InLaMgZn in #216 was studied in DFT-HSE06, where its E_form equals -0.40 eV per atom.

Au₃In₂Sb₅ in #160 was studied in DFT-HSE06, where its cell volume per atom equals 31.3 Å3/atom.

GaIn₄P₂Sb₃ in #160 (under biaxial strain of +2.4% in the (0001) plane, other dimensions fixed) was studied in PBE0-1/3, where its theoretical lowest direct bandgap equals 0.900 eV, its energy relative to the unstrained structure equals 14.05 meV/atom and its mean in-plane stress σ∥ (positive = tensile) equals 3.012 GPa.

Pb₃S₃Se₂Sn₂ in #160 was studied in SevenNet-0 (machine-learned potential), where its lowest ω_opt(Γ) (< 0 if imaginary) equals -41.17 cm-1.

ilmenite-type calcium metaplumbate in #148 was studied in PBE0, where its theoretical lowest direct bandgap equals 3.908 eV, its Hill shear modulus equals 50.56 GPa, its Young's modulus E in the Hill approximation equals 133.1 GPa, its C11 equals 218.3 GPa, its C12 equals 115.6 GPa and its C13 equals 73.12 GPa.

Within r2SCAN+D3(BJ), BCs₃OS₂ in #6 is found to have a cell volume per atom of 45.5 Å3/atom.

BaHfO₈P₂ in #164 (under biaxial strain of -0.75% in the (0001) plane) was studied in DFT-PBEsol, where its theoretical electronic band gap equals 4.51 eV.

NiPtV in #187 was studied in DFT-HSE06, where its theoretical electronic band gap equals 0.00 eV.

Within DFT-r2SCAN, C₂SiTi in #156 is found to have a cell volume per atom of 11.7 Å3/atom.

zirconium(IV) sulfide in #166 (under biaxial strain of +1% in the (0001) plane) was studied in rev-vdW-DF2, where its energy relative to the unstrained structure equals 2.140 meV/atom and its mean in-plane stress σ∥ (positive = tensile) equals 1.491 GPa.

In2Al5As4Bi3 in R3m (on the lattice of In2Al5As4Sb3) was studied in DFT-PBEsol, where its lowest ω_opt(Γ) (< 0 if imaginary) equals 11.00 cm-1.

Ag₂PbS₄Sr in #121 (ε_[100] = +0.75%, uniaxial) was studied in r2SCAN+SOC, where its theoretical electronic band gap equals 0.00 eV.

Within DFT-HSE06, Pb₃S₂Se₄Sn₃ in #5 (under biaxial strain of +1% in the (010) plane, other dimensions fixed) is found to have a theoretical lowest direct bandgap of 0.419 eV.

Within DFT-PBEsol, Bi₃SbSi₂Zn₂ in #5 is found to have an E_form of 0.20 eV per atom.

Within rigid-ion Morse (force field), rutile stannic oxide (under biaxial strain of +2% in the (100) plane) is found to have an energy relative to the unstrained structure of 9.352 meV/atom and a mean in-plane stress σ∥ (positive = tensile) of 6.146 GPa.

Within DFT-r2SCAN, Ni2Sn in Fd-3m is found to have a cell volume per atom of 13.7 Å3/atom.

Hf₄SeTe₃ in #5 was studied in DFT-PBEsol (remark: without LO-TO splitting), where its highest Γ-point phonon frequency equals 215 cm-1.

Ga₅In₂Sb₇ in #160 was studied in DFT-HSE06, where its theoretical lowest direct bandgap equals 0.289 eV.

Within DFT-HSE06, GaRuZn in #63 is found to have an E_form of -0.27 eV per atom.

Experiment gives YTaO4 (P2/c) a volume of 12.22 Å³/atom (diffraction). M'-type yttrium orthotantalate was studied in DFT-r2SCAN, where its cell volume per atom equals 12.3 Å3/atom.

Within HSEsol, Ga₂LaTi₂ in #139 (cell parameters taken from LaSc₂Ga₂) is found to have a theoretical electronic band gap of 0.00 eV.

Ba₄O₃ in #215 (under biaxial strain of +2.4% in the (111) plane) was studied in mBEEF, where its theoretical electronic band gap equals 0.45 eV.

Au₄Ba₂GaIn₂Zn in #21 was studied in vdW-DF3-opt1 (remark: doubtful: it includes the strain energy of another functional's geometry), where its ΔE_mix vs. I4̄m2 BaAu₂ZnIn and I4̄m2 BaAu₂GaIn equals 2.243 meV/atom.

GeIn₃ in #139 was studied in PET-OMat-S (machine-learned potential) (remark: doubtful: it relaxed to a cell whose proportions differ from the given one's by over 8%), where its cell volume per atom equals 25.5 Å3/atom.

As measured, KICl2 (P21/c) has a volume of 33.47 Å³/atom (diffraction). Within DFT-r2SCAN, KICl2 in C2/c is found to have a cell volume per atom of 37.9 Å3/atom.

PbTiTeO6 in P312 was studied in DFT-PBEsol, where its average electron effective mass equals 0.64 m_0.

LaOPZn in #166 (ε_[112̄0] = -4.5%, uniaxial) was studied in DFT-HSE06 (remark: without LO-TO splitting), where its highest Γ-point phonon frequency equals 419 cm-1.

Mg2LaCu2 in I4/mmm was studied in r2SCAN+SOC, where its E_form equals -0.14 eV per atom.

In₄NP₃ in #115 was studied in DFT-r2SCAN, where its cell volume per atom equals 22.8 Å3/atom.

Bi₂O₆PbTi in #146 was studied in DFT (LDA), where its cell volume per atom equals 14.6 Å3/atom.

CdK₂SiTe₄ in #121 was studied in WC, where its E_form equals -0.58 eV per atom.

Within rev-vdW-DF2, CGeTi₂ MAX phase (under biaxial strain of +1.5% in the (101̄0) plane) is found to have a density of states within about 0.2 eV of the Fermi energy of 0.435 states/eV per atom, an energy relative to the unstrained structure of 6.207 meV/atom and a mean in-plane stress σ∥ (positive = tensile) of 4.622 GPa.